Simulation summary

formula & symmetry & system & functional & remark & result & experiment \\
\hline
TiNiSi4 & P4/mmm & +1.6% biaxial strain in the (100) plane, other dimensions held & WC & - & density of electronic states g(E) within roughly 0.2 eV on either side of the Fermi level 0.377 states/eV per atom & - \\
trigonal Ga$_{6}$PAs$_{2}$Sb$_{3}$ & P3m1 & - & r²SCAN & - & calculated band gap 0.00 eV & - \\
orthorhombic CdGa$_{2}$O$_{4}$ & Imma & - & PBEsol+D3(BJ) & doubtful: it includes the strain energy of another functional's geometry & E$_{f}$ -1.78 eV/atom & CdGa2O4 (Fd-3m): formation enthalpy = -324.1 kcal/mol (298 K) \\
monoclinic Bi$_{4}$Se$_{4}$I$_{3}$Br & Cm & - & rVV10 & - & directional harmonic mean hole mass ⟨1/m$_{h}$*⟩⁻¹ 0.846 m0; arithmetic mean of the Voigt and Reuss shear moduli 9.36 GPa; Young's modulus (Voigt–Reuss–Hill average) 24.45 GPa; highest phonon frequency at q = 0 for the cell used in the calculation 165.0 cm-1; excess enthalpy over a mechanical mixture of P21/m BiSeI and P21/m BiSeBr 2.028 meV/atom; isotropic Poisson ratio (VRH) 0.306 & - \\
orthorhombic Zn$_{4}$SSe$_{2}$Te & Pmm2 & +2.4% [100]/[010] shear strain & r²SCAN & - & total energy per atom referenced to zero strain 0.799 meV/atom; σ$_{shear}$ 0.458 GPa & - \\
rhombohedral YAl$_{3}$O$_{6}$ & R3 & - & r²SCAN & without LO-TO splitting & highest-frequency Γ mode without LO–TO splitting 765 cm-1 & - \\
rhombohedral LuIn$_{3}$C$_{6}$N$_{12}$ & R3 & - & HSE & - & K$_{0}$ 84 GPa & - \\
tetragonal Ba$_{4}$PbO$_{5}$ & I4 & biaxially strained by +1% in the (001) plane & r²SCAN & - & lowest Γ-point phonon frequency excluding acoustic modes (imaginary reported as negative) -79.25 cm-1; direction-averaged optical dielectric constant 4.495; directionally averaged long-wavelength refractive index 2.120; optical birefringence (extraordinary minus ordinary) -0.050 & - \\
In5AlN3As3 & P3m1 & - & GGA-PBEsol & - & c$_{33}$ 160.2 GPa; c$_{44}$ 26.30 GPa; isotropic Poisson ratio (VRH) 0.329; empirically predicted hardness H$_{V}$ 4.763 GPa; longitudinal wave velocity of the polycrystalline aggregate 4.580 km/s; transverse elastic wave velocity in the polycrystal 2.313 km/s & - \\
tetragonal ScZrRuRh & P4mm & - & r²SCAN & - & E$_{f}$ -0.88 eV/atom & - \\
hexagonal W$_{5}$RuN$_{6}$ & P$\bar{6}$m2 & - & MACE-MPA-0 (machine-learned potential) & - & lowest Γ-point phonon frequency excluding acoustic modes (imaginary reported as negative) -129.7 cm-1 & - \\
monoclinic CsRb$_{2}$Au$_{3}$Br$_{6}$ & C2/m & - & r2SCAN+SOC & - & volume 52.1 Å³/atom & - \\
hexagonal SiGe & P6$_{3}$mc & - & GGA-PBEsol & without LO-TO splitting & highest-frequency Γ mode without LO–TO splitting 406 cm-1 & Si0.5Ge0.5 (diamond-type random alloy, Fd-3m): highest zone-centre phonon = 490 cm⁻¹ (film, 300 K, Raman scattering) \\
trigonal MgZn$_{2}$As$_{2}$ & P$\bar{3}$m1 & - & GGA-PBEsol & without LO-TO splitting & highest-frequency Γ mode without LO–TO splitting 235 cm-1 & - \\
trigonal Nb$_{4}$Ta$_{3}$Mo$_{2}$ & P$\bar{3}$m1 & - & HSE & doubtful & density of electronic states g(E) within roughly 0.2 eV on either side of the Fermi level 0.848 states/eV per atom & - \\
monoclinic TiNbMoSi$_{6}$ & P2 & - & optPBE-vdW & - & density of electronic states g(E) within roughly 0.2 eV on either side of the Fermi level 0.347 states/eV per atom & - \\